Simulation summary

ordered AlP0.5As0.5 (space group Cm)
functional: PET-OMat-S (machine-learned potential)
enthalpy of formation: -0.5 eV per atom

tetragonal PbTiO3 (space group P4mm), -2.4% biaxial strain in the (110) plane
functional: r²SCAN
volume: 13 A^3/atom
measured: unstrained PbTiO3 (P4mm): volume 12.67 Å³/atom (158 K, diffraction)

ordered Ta0.5Nb0.5N (space group Imm2)
functional: SevenNet-l3i5 (machine-learned potential)
volume: 11 A^3/atom

Sb2OS2, sheet, +4.8% uniaxial strain in its plane, at right angles to a shortest lattice vector, other dimensions held
functional: r²SCAN
mean nearest-neighbour (NN) spacing: 2.274 Å
thickness t measured between outermost atomic centres: 2.890 Å
shortest S–X distance (X in the first shell): 2.413 Å
d_max from S to its first coordination shell: 2.742 Å

ZnTaB4 (space group Pmmm)
functional: r²SCAN+SOC
remark: doubtful: it includes the strain energy of another functional's geometry
enthalpy of formation: -0.2 eV per atom

wurtzite Si0.5Ge0.5 (space group P6_3mc), (0001)-plane biaxial strain: +2.4%
functional: HSE
calculated VBM–CBM gap: 0.7 eV
measured: Si0.5Ge0.5 (alloy, amorphous): optical gap 1.43 eV (film, hydrogenated a-Si,Ge:H, about 50 at.% Ge, magnetron sputtered, Tauc plot)

ordered Ge0.5Si2.5N4 (space group I-4), -0.75% [110] uniaxial strain
functional: LDA
volume: 10 A^3/atom

NbSiCSn (space group Pmm2)
functional: GGA-PBEsol
volume: 17 A^3/atom

ordered W0.75Mo0.25O3 (space group P4mm)
functional: GGA-PBE
enthalpy of formation: -2.1 eV per atom

NiCo3Fe4 (space group I4/mmm), (100)-plane biaxial strain: +2.4%
functional: r²SCAN
magnetic moment: 2.3 Bohr magnetons per atom

L12 Pt3Mn (space group Pm-3m), under 6 GPa
functional: GGA-PBE
magnetic moment: 1.0 Bohr magnetons per atom
measured: Pt3Mn (Cu3Au type, Pm-3m) at ambient pressure: saturation moment per atom 1.03 μB (77 K)

NbHf3O8 (space group Amm2), (001)-plane biaxial strain: +2.25%
functional: CHGNet 0.3.0 (machine-learned potential)
volume: 12 A^3/atom

NbKSe2 (space group P6_3/mmc), (0001)-plane biaxial strain: -3%
functional: PET-OMAD-S (machine-learned potential)
E(ε) − E(0): 18.41 meV/atom
average in-plane stress (tensile positive): -4.486 GPa

Cd2SeS (space group P-4m2)
functional: GGA-PBEsol
G_VRH: 16.25 GPa
VRH Young's modulus: 44.48 GPa
C11: 84.07 GPa
C12: 35.44 GPa
C13: 50.36 GPa

VLaO2S (space group P4/mmm)
functional: GGA-PBE
remark: doubtful
highest spin moment of any atom: 1.410 μ_B

Co3Ge2 (space group P-6m2), -1.5% [0001] uniaxial strain
functional: GGA-PBEsol
average transverse strain: 0.325 %

NiK2O2 (space group I4/mmm), ε_biax = -3% in the (001) plane, all other strains zero
functional: PBE+U
magnetic moment: 0.4 Bohr magnetons per atom

SiO2 (space group P6222)
functional: PBE+D3
calculated Eg (direct): 6.405 eV
measured: SiO2 (P42/mnm): optical gap 8.75 eV (single crystal, 290 K, optical absorption threshold)

NiW (space group P4/mmm)
functional: rSCAN
N(E) within ~0.2 eV of EF: 0.850 states/eV per atom
avg. Fermi velocity vF: 4.417 10⁵ m/s

In4B4As3Bi5 (space group Pmm2)
functional: r²SCAN
remark: doubtful: it relaxed to a cell whose proportions differ from the given one's by over 8%
calculated VBM–CBM gap: 0.0 eV

Li2Ca4AgCd (space group R-3m)
functional: GGA-PBEsol
N(E) within ~0.2 eV of EF: 0.918 states/eV per atom

AuY2P3 (space group P-6m2)
functional: PET-OMAD-S (machine-learned potential)
lowest zone-center optical phonon frequency (negative if imaginary): -31.88 1/cm

cubic Laves phase Pt2Na
functional: vdW-DF-cx
volume: 18 A^3/atom
measured: volume 17.45 Å³/atom (diffraction)

Fe2VTi (space group P4/mmm), (001)-plane biaxial strain: +1%
functional: GGA-PBEsol
N(E) within ~0.2 eV of EF: 0.954 states/eV per atom
avg. Fermi velocity vF: 2.475 10⁵ m/s
spin polarization ratio near the Fermi energy: 59.17 %
highest spin moment of any atom: 0.536 μ_B
E(ε) − E(0): 2.384 meV/atom
average in-plane stress (tensile positive): 3.232 GPa

SnCuAg2 (space group Pm)
functional: optB88-vdW
calculated VBM–CBM gap: 0.0 eV

ordered In0.75Ga0.25Se (space group Cmmm)
functional: GGA-PBE
remark: doubtful: it includes the strain energy of another functional's geometry
enthalpy of formation: -0.4 eV per atom

BiSbTe3, nanosheet
functional: HSE
calculated VBM–CBM gap: 1.2 eV

AlSc2N3 (space group P-3m1)
functional: GGA-PBE
incompressibility: 211 GPa

ordered MgZr0.5Ti0.5O3 (space group I4/m)
functional: PBE+U
electron effective mass: 0.35 m₀

Nb2TiN3 (space group P-3m1)
functional: MS2
N(E) within ~0.2 eV of EF: 0.434 states/eV per atom

PbSi5C6 (space group P3m1)
functional: PBE0@PBE
calculated VBM–CBM gap: 1.7 eV

Sc2YN3 (space group Immm)
functional: LDA
lowest zone-center optical phonon frequency (negative if imaginary): 158.9 1/cm